Computed values

* rutile ZnF$_{2}$ [P4$_{2}$/mnm]: r²SCAN0 unit cell dimension a 4.677 Å, unit-cell parameter c 3.110 Å; vs experimental value: a = 4.715, c = 3.131 Å
* K$_{3}$YF$_{6}$ [P2$_{1}$/c]: r²SCAN+rVV10 formation energy per atom -3.61 eV/atom
* BiTeCl [P6$_{3}$mc], geometry from r2SCAN plus rVV10 nonlocal correlation: HSE06 with spin-orbit coupling theoretical E$_{g}$ (direct) 0.81 eV; vs experimental value: band gap 0.77 eV (an absorption edge that doping may raise slightly, at 5 K, by infrared transmission, on thin flakes)
* α-P$_{4}$S$_{3}$: r²SCAN+D4 formation energy per atom -0.15 eV/atom; vs experimental value: formation enthalpy -154.81 kJ/mol
* half-Heusler TiNiSb: optB86b-vdW μ$_{spin}$(Ti) 0.00 μ_B
* half-Heusler TiCoSb [F$\bar{4}$3m]: r²SCAN+rVV10 net magnetic moment μ 0.00 μB/atom
* Sr2PbO4-type Cd$_{2}$SnO$_{4}$: r²SCAN+D3 formation energy per atom -1.59 eV/atom
* HoB2 [P6/mmm]: RPBE unit cell dimension a 3.304 Å, unit-cell parameter c 3.857 Å; vs experimental value: a = 3.279, c = 3.811 Å (AlB2 type, high-pressure synthesis)